Y2O3 (R-3c) / DFT-r2SCAN / cell volume per atom 15 Å3/atom [experiment: Y2O3 (Ia-3): volume 14.89 Å³/atom (diffraction)]
V2NiN2 (No. 139) / DFT-r2SCAN / cell volume per atom 10 Å3/atom
Mn2Mg3LiTe6 (No. 1) / DFT-r2SCAN / cell volume per atom 34 Å3/atom
OsC3O3I3 (No. 2) / r2SCAN+D3 / density 4.41 g/cc
CsMo2O2(PO4)(P2O7) (P2/c) / r2SCAN+U / net magnetic moment μ 0.0 μB per atom
Be3(AsO4)2·2H2O (No. 15) / r2SCAN+rVV10 / density 3.10 g/cc / energy relative to the most stable decomposition products -11 meV per atom / cohesive energy 4.74 eV/atom
ordered SmMg3.25Cd0.75Ni (No. 65) / DFT-r2SCAN / density 4.83 g/cc / energy relative to the most stable decomposition products 33 meV per atom / electronic density of states at the Fermi level N(E_F) 0.51 per eV per atom
Cu3Ti2 (No. 129) / DFT-PBE / net magnetic moment μ 0.0 μB per atom
NaSr2TcO6 (P21/c) / DFT-r2SCAN / cell volume per atom 13 Å3/atom
Y2LuO4I (No. 63) / DD-r2SCANH with spin-orbit coupling / theoretical bandgap 6.2 eV
AlTl4CsS4 (No. 82) / an optimally tuned hybrid (PBE-based) / tuned short-range Fock exchange fraction α 25.1 % / Wannier function spread (tuning orbital) 2.95 Å²
Os3As2P4 (No. 31) / DFT-r2SCAN / cell volume per atom 16 Å3/atom
HfRu2Si (No. 225) / DFT-PBE / G 105.2 GPa / Young's modulus 273 GPa
Os8Lu3B6 (No. 69) / DFT-r2SCAN / net magnetic moment μ 0.0 μB per atom
LiSbS2 (No. 33) / DFT-r2SCAN / cell volume per atom 21 Å3/atom
Mn2KCl6 (No. 162) / DFT-PBE / cell volume per atom 28 Å3/atom
CrY2O5 (No. 62) / r2SCAN+U / formation energy -3.3 eV/atom
LaKF4 (No. 62) / r2SCAN0 / theoretical direct band gap 10.71 eV / density 4.50 g/cc / energy relative to the most stable decomposition products -40 meV per atom
In2ZnLi2S5 (No. 2) / DFT-HSE06 / theoretical bandgap 1.8 eV
Cs2Po (No. 62) / r2SCAN+rVV10 / cell volume per atom 51 Å3/atom
HgBO2 (No. 14) / r2SCAN+rVV10 / density 7.16 g/cc / cohesive energy 4.91 eV/atom
MnB2O4 (No. 82), start: HSE06 / spin-polarised G₀W₀@HSE06 (with PBE+U's spin-orbit coupling added) / G0W0(HSE06) quasiparticle gap including SOC 7.66 eV / conduction band edge spin splitting (HSE06+G0W0 with SOC) 0.00 eV / energy of the lowest unoccupied d state above the CBM (G0W0 on HSE06, with SOC) 0.57 eV
NdNaTe2 (No. 141) / r2SCAN+rVV10 (remark: 4f moments left out) / net magnetic moment μ 0.0 μB per atom
CrSbSe3 (No. 62) / DFT-PBE / net magnetic moment μ 0.6 μB per atom [experiment: net moment 0.6 μB/atom (at 1.8 K, by magnetometry, on a polycrystal)]